compound	space group	case	method	remark	result	experimental value
MoCo	Pm-3m	on the lattice of TiCo	r²SCAN+SOC	-	density of states within about 0.2 eV of the Fermi level 0.778 states/eV per atom; largest spin moment on one atom 1.792 μB; largest orbital moment on one atom, in size 0.063 μB	-
Sc3O	P6322	-	MACE-MPA-0 (machine-learned potential)	-	shear modulus (Hill average) 54.20 GPa; Young's modulus (Hill average) 137.2 GPa; elastic constant C11 177.4 GPa; elastic constant C12 77.80 GPa; elastic constant C13 49.72 GPa; elastic constant C33 170.8 GPa	-
Ag3BiO4	P-43m	-	r²SCAN+D3(BJ)	doubtful: it includes the strain energy of another functional's geometry	formation energy -0.31 eV per atom	-
ordered Sn₂.₅Si₁.₅C	Imm2	-	r2SCAN	-	calculated band gap 0.00 eV	-
Mg₃Be₂Se₂Te₃	R3m	-2% biaxial strain in the (0001) plane	PBEsol	-	volume 25.2 Å³ per atom	-
A15 IrCr₃	-	at 5 GPa	r2SCAN	-	volume 12.0 Å³ per atom	IrCr3 (Pm-3n) at ambient pressure: volume = 12.85 Å³/atom (diffraction)
GaAl₂P₂As	I4mm	-	HSE06	doubtful: it includes the strain energy of another functional's geometry	formation energy -0.21 eV per atom	-
Ti₃MoS₆Se₂	C2/m	-	PET-MAD-S 1.6 (machine-learned potential)	-	formation energy -1.22 eV per atom	-
ZnMn₈Ta₃	P3m1	-	PBEsol+DMFT	-	largest lasting moment of a d shell in the paramagnet 0.696 μB; largest instantaneous moment of a d shell 2.102 μB; mass enhancement of the quasiparticles 1.506	-
Sn₂GeTeSe₃	P1	P1 order with 42% unlike pairs	r2SCAN	-	calculated band gap 0.00 eV	-
PbCdAs₂	Amm2	-	HSE06	-	density of states within about 0.4 eV of the Fermi level 0.158 states/eV per atom	-
Zn₃Be₃S₄Te₂	P3m1	+0.75% biaxial strain in the (0001) plane	PET-OMat-S (machine-learned potential)	-	energy relative to the unstrained cell 0.977 meV/atom; mean in-plane stress, positive in tension 1.023 GPa	-
MnVBaP₂	I-4m2	-	r2SCAN	doubtful	net magnetic moment 0.40 μB per atom	-
D022 TaPd3	I4/mmm	-	LDA	-	density of states within about 0.2 eV of the Fermi level 0.374 states/eV per atom; mean Fermi velocity 5.202 10⁵ m/s	-
tetramanganese nitride	Pm-3m	+3% biaxial strain in the (110) plane	HSE06	-	net magnetic moment 2.76 μB per atom	unstrained Mn4N (ε, Pm-3m): saturation moment per atom = 0.228 μB (77 K, magnetic measurement)
HgLi₂SiSe₄	Pmn2₁	-	r²SCANh	-	onset of strong absorption (10 per μm) 3.084 eV; reflectance at 589 nm 19.62 %; refractive index at 589 nm 2.590; extinction coefficient at 589 nm 0.000; refractive index at 193 nm 2.317; extinction coefficient at 193 nm 1.433	-
Mo4AuGeC2	P-6m2	-	HSE12s	-	density of states within about 0.2 eV of the Fermi level 0.409 states/eV per atom	-
CoPu₂	P-62m	-	PET-OMat-S (machine-learned potential)	doubtful: it relaxed to a cell whose proportions differ from the given one's by over 8%	volume 20.4 Å³ per atom	-
Hf₅Se₄	I4/m	-	r²SCAN+SOC	-	density of states within about 0.2 eV of the Fermi level 0.432 states/eV per atom	-
K2BiRuO6	Fm-3m	on the lattice of K2NbRuO6	PBEsol+DMFT	-	largest lasting moment of a d shell in the paramagnet 2.344 μB; largest instantaneous moment of a d shell 2.657 μB	-
Al₂ZnW	I-4m2	-	PET-OMAD-S (machine-learned potential)	-	volume 14.4 Å³ per atom	-
CoPt	P-3m1	+1% biaxial strain in the (0001) plane	PBEsol	-	calculated band gap 0.00 eV	unstrained CoPt (P4/mmm): band gap = 0 eV (metallic, no gap)
Cd2Ta3O8	C2/m	on the lattice of Mg2Ta3O8	LDA	-	density of states within about 0.4 eV of the Fermi level 0.291 states/eV per atom	-
C₂H₇ClN₄O₄S	P-1	-	LDA	doubtful: it includes the strain energy of another functional's geometry	formation energy -0.51 eV per atom	-
MgC₁₂	-	free-standing 2D crystal	r2SCAN	-	density of states within about 0.2 eV of the Fermi level 0.135 states/eV per atom	-
Ga₂BeTe₄	I-4	+2% biaxial strain in the (001) plane	LDA	-	calculated band gap 0.90 eV	-
MoLaO₄	I4₁/amd	-	MACE-MPA-0 (machine-learned potential)	-	shear modulus (Hill average) 19.34 GPa; Young's modulus (Hill average) 54.42 GPa; elastic constant C11 110.0 GPa; elastic constant C12 79.22 GPa; elastic constant C13 77.23 GPa; elastic constant C33 229.7 GPa	-
C₁₄H₁₂Br₄	P-1	at 1.5 GPa	PBEsol0	-	calculated smallest direct gap 4.186 eV	-
LiLa2RuO6	P21/c	+1% uniaxial strain along [100]	r2SCAN	-	largest spin moment on one atom 2.017 μB; energy relative to the unstrained cell 0.529 meV/atom; uniaxial stress, positive in tension 1.523 GPa	unstrained LiLa2RuO6 (P21/c): ordered moment = 2.2 μB (powder, for Ru, neutron diffraction)
C₂₀H₁₀N₂	P-1	-	r²SCAN+D3(BJ)	-	volume 9.9 Å³ per atom	volume = 10.24 Å³/atom (100 K, diffraction)
NOClF4	I4cm	-	PET-MAD-S 1.6+D3(BJ) (machine-learned potential)	-	volume 13.8 Å³ per atom	-
W3Pt	Pm-3n	-	r²SCAN-L	-	formation energy 0.07 eV per atom	-